DFT results

tetragonal TaTiRu₂ in P4/mmm, +3% shear strain between [110] and [001] / PBEsol (remark: doubtful) / DOS within ~0.2 eV of E_F: 0.854 states/eV per atom
trigonal Ag₃In in P3̄m1, -1.2% biaxial strain in the (0001) plane / r²SCAN / atomic volume: 18.6 A^3/atom [expt.: unstrained Ag3In (Pm-3m): volume = 17.79 Å³/atom (diffraction)]
monoclinic TiWO₅ in C2 / PBEsol (remark: doubtful) / m_e*: 1.94 m₀
CsCdBr3 in P63/mmc / PBE+D3(BJ) / m_e*: 0.33 m₀
monoclinic ordered CdS₀.₅Te₀.₅ in C2/m / PET-OMat-S (machine-learned potential) / atomic volume: 25.1 A^3/atom
monoclinic ordered HgSe₀.₄Te₀.₆ in C2, -3% biaxial strain in the (001) plane / LDA / strain energy: 8.538 meV/atom / ⟨σ_∥⟩ (tension positive): -1.552 GPa
trigonal ordered Ge₀.₃₇₅Si₀.₆₂₅ in P3m1 / PBE / atomic volume: 21.7 A^3/atom
PbHgSeTe in P3m1 / PBE / calculated bandgap: 0.00 eV
orthorhombic W₂ZrTiN₄ in Cmmm, at 2 GPa / PBE / DOS within ~0.2 eV of E_F: 0.491 states/eV per atom
CdI2-type PdTe₂, at 3 GPa / PBEsol / lowest zone-centre optic mode frequency (negative when imaginary): 76.33 cm⁻¹
tetragonal ZrTa₂ in I4/mmm, +3% uniaxial strain along [001] / PBEsol / DOS within ~0.2 eV of E_F: 1.296 states/eV per atom / strain energy: 6.860 meV/atom / stress along the uniaxial loading direction (positive for tension): 3.712 GPa
HfSe₂, free-standing 2D crystal / PET-OMAD-S (machine-learned potential) / lowest zone-centre optic mode frequency (negative when imaginary): 94.16 cm⁻¹